Calculated properties

Q: What does r2SCAN+rVV10 give for Rb2CrI4 (P21/c)?
A: The calculated least direct gap is 1.34 eV.

In experiments on SnBr2 (Pnma), the band gap is 3.5 eV (single crystal, 300 K, optical absorption).
Task: estimate the HSE06 hybrid DFT result for SnBr2 (C2/m).
Answer: calculated least direct gap 2.75 eV

Q: What does DFT (PBE) give for cubic Mg(CN)2 (#215)?
A: The calculated least direct gap is 6.48 eV.

Q: What does HSE06 hybrid DFT give for monoclinic TlY3Se5 (#11)?
A: The calculated least direct gap is 2.12 eV.

Q: What does HSE06 hybrid DFT give for rhombohedral Ba2Ag4PbS5 (#166)?
A: The calculated least direct gap is 1.39 eV, the density is 5.98 g/cm³ and the energy above competing phases is 42 meV/atom.

Q: What does r2SCAN+rVV10 give for monoclinic K2FeAuI6 (#14)?
A: The calculated least direct gap is 0.68 eV.

Q: What does HSE06 hybrid DFT give for β-Ag2CdI4 (#82)?
A: The calculated least direct gap is 2.86 eV.

Task: estimate the HSEsol result for CsLiMg2Bi2 (Pmm2).
Answer: calculated least direct gap 0.51 eV, density 5.35 g/cm³ and energy above competing phases 41 meV/atom